Compound  Symmetry  System  experimental value  Theory  Remark  Theoretical band gap [eV]
gurimite (barium orthovanadate)  -  +1.5% axial strain along [1-100] at fixed cross-section  unstrained Ba3V2O8 (R-3m): band gap = 3.8 eV (powder, diffuse reflectance)  HSE  -  5.36
Nb-Fe compound Nb5Fe  Cmmm, no. 65  in the unit cell of V5Fe  -  HISS  -  0.00
BaCaAg2Sn2  Imm2  -1.5% biaxial strain in the (100) plane  -  r²SCAN+SOC  -  0.00
SrCd2N2  P-3m1  -  -  GGA-PBEsol  -  0.00
Cs2FCl  R-3m, no. 166  -  -  HSE  -  6.35
PbZrO3 (lead zirconium oxide)  Imma, no. 74  -  -  AM05  -  2.12
InSbSe3  Cmc21, no. 36  uniaxially strained by +3% along [100]  unstrained InSbSe3 (α, orthorhombic): band gap = 1.1 eV  GW (G0W0@HSE06)  -  0.61
Mg-Al-Sn compound Mg2AlSn  I4/mmm, no. 139  -  -  LDA  -  0.00
T′-phase lanthanum copper oxide  -  biaxial ε∥ = +1%, (001) plane  -  HSE  -  0.00
BiBa4Te2Br  I4/mmm, no. 139  in the unit cell of Sr4BiTe2Br  -  PBEsol+D3  doubtful: the gap is so narrow that the bands may be crossed or inverted  0.03
NaYSTe  Cmmm, no. 65  -  -  DD-r²SCANH  -  2.31
Ag2CdSnSe4  I-42m  +1.5% biaxial strain in the (110) plane  -  GW (G0W0@r²SCAN)  -  0.45
AlTi2N MAX phase  -  +1% equibiaxial strain in (0001), other strain components zero  unstrained AlTi2N (MAX phase, P63/mmc): band gap = 0 eV (a metal, no gap)  HSE  -  0.00
Hg5CdS2Te4  P3m1, no. 156  -  -  HSE  -  0.00
La2Te3  R-3c  -  La2Te3 (I-43d): band gap = 1.4 eV  HSE  -  2.28
Tl2Ga2AlAs5 (thallium gallium aluminum arsenide)  R3m, no. 160  in the unit cell of Tl2Ga2AlSb5  -  r²SCAN  -  0.00
NaAu (sodium auride)  Cmcm, no. 63  -  -  SOGGA11  -  0.00
defect chalcopyrite cadmium gallium sulfide  -  -  band gap = 3.44 eV (single crystal, photoelectric measurements)  HISS  -  3.88
ordered ZrMoAl0.75Ga0.25  Amm2, no. 38  -  -  HSE12+SOC  -  0.00
Ba2RuAlO6 (barium ruthenium aluminum oxide)  Fm-3m, no. 225  -  -  HSE12  not the ground state  2.48
Pt-Sn-Pb compound Pt6SnPb5  R32, no. 155  biaxial ε∥ = -2.25%, (0001) plane  -  HSE  -  0.00
ordered TaGe0.25Sn0.75  Cmmm, no. 65  -  -  rev-vdW-DF2  -  0.00
CuPdSbO  P4/nmm, no. 129  -  -  r²SCAN+SOC  -  0.00
ordered CdSe0.5Te0.5  P3m1, no. 156  -  -  HSE  -  1.05
Ir5Pt3  P4/mmm  at 5 GPa  -  r²SCAN  -  0.00
BaCa3Si8  R32  -  -  rev-vdW-DF2  -  0.00
Ta-V-Cu-Zn compound TaVCu6Zn4  I4/mmm, no. 139  shear strain of +1.2% between the [110] and [001] directions  -  HISS  doubtful: it relaxed to a cell whose proportions differ from the given one's by over 8%  0.00
TiRh7  Fm-3m  +2% biaxial strain in the (001) plane  -  HSE  -  0.00
ordered GeI0.75Br1.25  Cm, no. 8  -  -  rVV10  -  1.84
InGa3TiSb5 (indium gallium titanium antimonide)  R3m, no. 160  in the unit cell of InGa3AlSb5  -  GGA-PBEsol  -  0.00
Ga2InPSb2  P3m1, no. 156  P = 2 GPa  -  LDA  -  0.00
Hf3CO2  Immm, no. 71  +2% equibiaxial strain in (001), other strain components zero  -  GGA-PBEsol  -  0.00